Computed values

crystal	space group	system	functional	result	experiment
Mg2SnGeN4	Pmn2_1	-	r²SCANh	ε∞ 4.86; min ω_opt(Γ) 109 cm-1; highest zone-centre vibrational frequency including the LO shift 791 cm-1	-
Sc3Ni2Zn3	Cmcm	spin-orbit: if heavy	r²SCAN	lowest principal value of ρe-ph at room temperature from r2SCAN with any correction for spin-orbit interaction 51.11 μΩ cm; ρ_max/ρ_min over directions (r2SCAN, SOC-corrected where applicable) 4.18; phonon-limited resistivity at 77 K from the Ziman formula (r2SCAN, including any spin-orbit correction) 16.07 μΩ cm; temperature coefficient of the phonon-limited resistivity at room temperature 0.352 % per K; electron Drude lifetime τD at room temperature from r2SCAN, with spin–orbit correction if any 6.2 fs; unscreened plasma frequency (r2SCAN, spin-orbit corrected where applicable) 3.06 eV	-
HfZn3 (21-30)	P6_3/mmc	-	r²SCAN+rVV10	vacuum work function 4.54 eV	-
Bi2TiO5	Cmc21	-	HSE06	enthalpy of formation -1.92 eV per atom	-
Ca6VO8	Fm-3m	-	r²SCAN	density 3.36 g/cm³; decomposition energy ΔEd (compound minus competing phases) 32 meV per atom; cohesive energy per atom 5.78 eV per atom	-
Be4TeO7	F-43m	-	DD-r²SCANH with spin-orbit coupling	offset of the lowest direct gap above the band gap computed with DD-r²SCANH 0.00 eV	-
LiSiS2	P2/m	-	derived from AMSET without the carriers' screening of phonons (r²SCAN's bands fitted to HSE06's, with spin-orbit coupling), and from the phonons' Boltzmann equation (r²SCAN)	n-type zT_max at 600 K with κ_lat extrapolated from 300 K 0.271	-
Li2GeSe3	Cmc21	-	HSE06	calculated Eg (direct) 2.88 eV	-
ScHf	P-6m2	-	G₀W₀@r²SCAN	G0W0 electron lifetime at 2 eV 4.06 fs; electron λ_inel (2 eV, G₀W₀) 1.1 nm; electron λ_inel (5 eV, G₀W₀) 0.3 nm; G0W0 hole lifetime at 2 eV 1.9 fs; inelastic scattering length of holes at 2 eV in the G0W0 approximation 0.9 nm	-
Na4Sn2Bi5	P2/m	-	r²SCAN+rVV10	enthalpy of formation -0.14 eV per atom	-
ζ-Ta4C3	R-3m	-	the bands' velocities (r²SCAN, with PBEsol's spin-orbit correction)	unscreened plasma frequency (r2SCAN, spin-orbit corrected where applicable) 3.82 eV	-
LiVO3 (lithium metavanadate)	R3c	-	HSE06	calculated band gap 3.78 eV	LiVO3 (C2/c): band gap 3.1 eV (powder, 295 K, diffuse reflectance)